{"compound": "BiSe2", "space_group": "P-1", "system": "external pressure of 2 GPa", "method": "rVV10", "calculated energy gap [eV]": 0.2}
{"compound": "RhSnTe", "space_group": "P2_1/c", "system": "external pressure of 0.5 GPa", "method": "DFT-HSE06", "calculated energy gap [eV]": 0.6}
{"compound": "Zr3TaNb8", "space_group": "R3m", "system": "+1% equibiaxial strain in (10-10), other strain components zero", "method": "DFT-HSE06", "calculated energy gap [eV]": 0.0}
{"compound": "TaTiVHfS8", "space_group": "P2/m", "method": "PBEsol+DMFT", "calculated energy gap [eV]": 0.0}
{"compound": "Zr3AlN", "space_group": "Cmcm", "system": "uniaxially strained by +1.5% along [001]", "method": "DFT-PBEsol", "calculated energy gap [eV]": 0.0}
{"compound": "ordered Cd0.75Zn0.25S", "space_group": "P-43m", "method": "DFT (LDA)", "calculated energy gap [eV]": 1.0}
{"compound": "C8H2Cl4O4", "space_group": "C2/m", "system": "external pressure of 4.5 GPa", "method": "rVV10", "calculated energy gap [eV]": 3.1}
{"compound": "WS2", "space_group": "P-6m2", "system": "at 4.5 GPa", "method": "HSE06+D3", "calculated energy gap [eV]": 1.7, "measured": "WS2 (P-6m2): optical gap 2.0 eV (film, 1 layer, photoluminescence)"}
{"compound": "Mg4ZnCdO6", "space_group": "C2", "system": "uniaxially strained by -1% along [010]", "method": "PBEsol+D3(BJ)", "calculated energy gap [eV]": 2.0}
{"compound": "Ta2PtAl3", "space_group": "R-3m", "method": "WC", "calculated energy gap [eV]": 0.0}
{"compound": "BiGa2AlN4", "space_group": "Aem2", "method": "revPBE0", "calculated energy gap [eV]": 1.7}
{"compound": "Mg2Pt9Ru", "space_group": "P4/mmm", "method": "DFT (LDA)", "calculated energy gap [eV]": 0.0}
{"compound": "C4H10F4GeS2", "space_group": "P2_1/c", "system": "external pressure of 6 GPa", "method": "GW (G0W0 from r2SCAN)", "calculated energy gap [eV]": 7.5}
{"compound": "TiSe", "space_group": "Pnma", "system": "-3.6% equibiaxial strain in (001)", "method": "DFT-HSE06", "calculated energy gap [eV]": 0.0}
{"compound": "CdHg3Zn4Se8", "space_group": "P3m1", "system": "-0.8% biaxial strain in the (10-10) plane", "method": "BEEF-vdW", "calculated energy gap [eV]": 0.0}
{"compound": "TaMnCo6", "space_group": "P4/mmm", "system": "on the lattice of TaMnRh6", "method": "PBEsol+DMFT", "calculated energy gap [eV]": 0.0}
{"compound": "ZnSnCl6", "space_group": "R-3", "system": "+3% equibiaxial strain in (0001), other strain components zero", "method": "DFT-HSE06", "calculated energy gap [eV]": 3.0}
{"compound": "Cs2Rb2AgAuP2", "space_group": "C2", "method": "TASK", "calculated energy gap [eV]": 1.8}
{"compound": "C10H4Cl2N4Se4", "space_group": "P2_1/c", "method": "HSE06+D3", "calculated energy gap [eV]": 2.2}
{"compound": "NbPt5Cu2", "space_group": "I4/mmm", "method": "DFT-HSE06", "calculated energy gap [eV]": 0.0}
{"compound": "Lu4Sc2IrO12", "space_group": "P1", "method": "DFT-PBEsol", "calculated energy gap [eV]": 0.3}
{"compound": "chalcopyrite AgGaTe2", "system": "uniaxially strained by -0.5% along [110]", "method": "DFT-HSE06", "calculated energy gap [eV]": 1.2, "measured": "unstrained AgGaTe2 (I-42d): band gap 1.32 eV"}
{"compound": "BaSr2CaSn2Ti2O12", "space_group": "R3m", "method": "DFT-HSE06", "calculated energy gap [eV]": 4.1}
{"compound": "Hg4STe3", "space_group": "P-43m", "system": "+1.5% biaxial strain in the (001) plane, other dimensions held", "method": "DFT (LDA)", "calculated energy gap [eV]": 0.0}